First-principles data

B20 NiSi in P213 by DFT (r2SCAN) => mean density of states in a window of roughly ±0.2 eV centred on EF 0.310 states/eV per atom
ordered Sn0.5Ge0.5Te in Pmn2_1, orthorhombic, -2.25% biaxial strain in the (010) plane, other dimensions held by DFT-PBE (remark: doubtful) => mean density of states in a window of roughly ±0.2 eV centred on EF 0.057 states/eV per atom
Pd2BiSb in P-6m2 by DFT (r2SCAN) => mean density of states in a window of roughly ±0.2 eV centred on EF 0.453 states/eV per atom, average band velocity magnitude at EF 8.293 10⁵ m/s
L12 Fe3Ge by DFT-PBEsol => mean density of states in a window of roughly ±0.2 eV centred on EF 0.752 states/eV per atom, average band velocity magnitude at EF 2.363 10⁵ m/s, spin polarization near EF -62.54 %, maximum local spin moment 2.103 Bohr magnetons; vs experiment: ordered moment 2.2 μB (for Fe, magnetization and Mossbauer spectroscopy)
WTiO4 in Cmmm, orthorhombic, +2.4% shear strain between [100] and [001] by DFT-PBE => mean density of states in a window of roughly ±0.2 eV centred on EF 0.624 states/eV per atom, ΔE vs. the undeformed cell 2.450 meV per atom, σ_shear 2.945 GPa
ZrTa2TiSi4 in Pmm2 by DFT-PBE => mean density of states in a window of roughly ±0.2 eV centred on EF 0.534 states/eV per atom
CaFe2P2 in I4/mmm, tetragonal by DFT (r2SCAN) => mean density of states in a window of roughly ±0.2 eV centred on EF 0.365 states/eV per atom
CsLaTi2S6 in P-6m2, hexagonal, at 4.5 GPa by DFT-PBEsol => mean density of states in a window of roughly ±0.2 eV centred on EF 0.288 states/eV per atom
Hf2ZrCN2 in I4mm, tetragonal by DFT (LDA) => mean density of states in a window of roughly ±0.2 eV centred on EF 0.242 states/eV per atom
In4LiF5 in R-3m, on the lattice of Na4LiF5 by WC => mean density of states in a window of roughly ±0.2 eV centred on EF 0.080 states/eV per atom
TaNbS8 in P422 by DFT-PBE => mean density of states in a window of roughly ±0.2 eV centred on EF 0.235 states/eV per atom
Cu2ZrP2 in P-3m1, trigonal, +1.2% uniaxial strain along [0001] by DFT (r2SCAN) => mean density of states in a window of roughly ±0.2 eV centred on EF 0.125 states/eV per atom
CdAl2CSi in P3m1, trigonal, at 3 GPa by DFT (r2SCAN) (remark: doubtful) => mean density of states in a window of roughly ±0.2 eV centred on EF 0.300 states/eV per atom
HfRhGe in P-62m, +3% biaxial strain in the (10-10) plane, other dimensions held by DFT (r2SCAN) => mean density of states in a window of roughly ±0.2 eV centred on EF 0.552 states/eV per atom, ΔE vs. the undeformed cell 36.19 meV per atom, mean in-plane stress (negative in compression) 11.21 GPa
L10 PdMn in P4/mmm, tetragonal by r2SCAN+rVV10 (remark: not the ground state) => mean density of states in a window of roughly ±0.2 eV centred on EF 0.281 states/eV per atom, average band velocity magnitude at EF 7.676 10⁵ m/s, spin polarization near EF -15.62 %, maximum local spin moment 4.157 Bohr magnetons; vs experiment: PdMn (CuAuI type, P4/mmm): ordered moment 4.4 μB (for Mn, 298 K, neutron diffraction)
fcc Cu by PW91 => mean density of states in a window of roughly ±0.2 eV centred on EF 0.296 states/eV per atom, average band velocity magnitude at EF 10.98 10⁵ m/s
V2Ni in Fm-3m, at 3 GPa by DFT-PBE => mean density of states in a window of roughly ±0.2 eV centred on EF 1.883 states/eV per atom, average band velocity magnitude at EF 2.369 10⁵ m/s
fluorite-type NiSi2, -2% uniaxial strain along [111] by DFT-PBE => mean density of states in a window of roughly ±0.2 eV centred on EF 0.304 states/eV per atom, average band velocity magnitude at EF 6.669 10⁵ m/s, ΔE vs. the undeformed cell 3.437 meV per atom, uniaxial stress (+ tensile, − compressive) -4.246 GPa
BiSb3SeTe5 in Imm2, orthorhombic by LAK => mean density of states in a window of roughly ±0.2 eV centred on EF 0.549 states/eV per atom
osbornite (TiN), +1.5% uniaxial strain along [111], other dimensions held by rev-vdW-DF2 => mean density of states in a window of roughly ±0.2 eV centred on EF 0.430 states/eV per atom, average band velocity magnitude at EF 6.905 10⁵ m/s, ΔE vs. the undeformed cell 3.314 meV per atom, uniaxial stress (+ tensile, − compressive) 7.386 GPa
LaAu in Cmcm, orthorhombic, +0.5% biaxial strain in the (001) plane by DFT (r2SCAN) => mean density of states in a window of roughly ±0.2 eV centred on EF 0.691 states/eV per atom, average band velocity magnitude at EF 4.723 10⁵ m/s, ΔE vs. the undeformed cell 0.352 meV per atom, mean in-plane stress (negative in compression) 0.368 GPa
Ag3In3SnSb in Pm, +1.2% biaxial strain in the (010) plane by DFT (r2SCAN) (remark: doubtful) => mean density of states in a window of roughly ±0.2 eV centred on EF 0.354 states/eV per atom
V2O2Se in I41md, at 3 GPa by rSCAN => mean density of states in a window of roughly ±0.2 eV centred on EF 0.613 states/eV per atom, spin polarization near EF 59.56 %, maximum local spin moment 1.582 Bohr magnetons
PtPd2NiSi4 in Pm, +0.75% biaxial strain in the (001) plane by DFT (r2SCAN) => mean density of states in a window of roughly ±0.2 eV centred on EF 0.266 states/eV per atom
InGaAsSb in R3m, rhombohedral by vdW-DF-C09 => mean density of states in a window of roughly ±0.2 eV centred on EF 0.105 states/eV per atom
Heusler LiAg2In by DFT (r2SCAN) => mean density of states in a window of roughly ±0.2 eV centred on EF 0.268 states/eV per atom, average band velocity magnitude at EF 12.95 10⁵ m/s
Zn3P2 in Pn-3m, cubic by DFT-PBEsol => mean density of states in a window of roughly ±0.2 eV centred on EF 0.124 states/eV per atom
LuMg3 in Pm-3m, cubic by DFT-PBEsol => mean density of states in a window of roughly ±0.2 eV centred on EF 0.780 states/eV per atom, average band velocity magnitude at EF 5.193 10⁵ m/s, isotropic shear modulus μ (Hill approximation) 15.77 GPa, VRH-averaged elastic modulus E 42.13 GPa, elastic stiffness constant C11 45.99 GPa, elastic stiffness constant C12 41.22 GPa
hexagonal Pt2Si, at 5 GPa by DFT (LDA) => mean density of states in a window of roughly ±0.2 eV centred on EF 0.212 states/eV per atom
LaAl4 in I4/mmm, tetragonal by WC => mean density of states in a window of roughly ±0.2 eV centred on EF 0.508 states/eV per atom
hcp Mg in P63/mmc, +3% biaxial strain in the (10-10) plane by DFT-PBEsol => mean density of states in a window of roughly ±0.2 eV centred on EF 0.426 states/eV per atom, mean in-plane stress (negative in compression) 1.856 GPa
HFeO2 in Pmn21 by rSCAN => mean density of states in a window of roughly ±0.2 eV centred on EF 0.151 states/eV per atom, spin polarization near EF -99.99 %, maximum local spin moment 0.968 Bohr magnetons; vs experiment: HFeO2 (Pnma): ordered moment 3.64 μB (for Fe, at 65 K, by neutron diffraction, on a powder)